PBEsol gives Mo3Ru4Ti (I4/mmm, #139) (remark: without LO-TO splitting) an ω_max(Γ) of 298 cm^-1. rVV10 gives C5H13N3O3 (P-1) (+2% biaxial strain in the (001) plane) an atomic volume of 9.0 Å³ per atom. When unstrained C5H13N3O3 (P-1) is measured, the volume is 9.02 Å³/atom (120 K, diffraction). PET-MAD-S 1.6 (machine-learned potential) predicts that In8Pb2AsP3 (Pm, #6) (remark: without LO-TO splitting) has an ω_max(Γ) of 250 cm^-1. r2SCAN gives SbGaCl6 (R-3, #148) an average electron effective mass of 0.85 mₑ.